* ε-FeSi in P213: PBE lattice constant a 4.448 Å, ρ_calc 6.336 g/cm^3, average nearest-neighbor distance ⟨dNN⟩ 2.277 Å, minimum interatomic distance 2.277 Å [observed: a = 4.485 Å (cubic FeSi-type), density 6.09 g/cm³ (cubic, theoretical density)]
* NaLi3C2O6 in C2/m: r2SCAN (remark: doubtful) mh* (harmonic average over directions) 3.112 m₀
* SrTiO3 in R3m: TPSS calculated bandgap energy 2.30 eV [observed: SrTiO3 (Pm-3m): band gap 3.26 eV (an indirect gap, at a low temperature, by optical absorption, on a single crystal)]
* NbNiAl2 in I-4m2, (100) surface, 7.5 Å slab: PBEsol average nearest-neighbor distance ⟨dNN⟩ 2.508 Å, film thickness (nucleus to nucleus) 6.089 Å, minimum interatomic distance 2.416 Å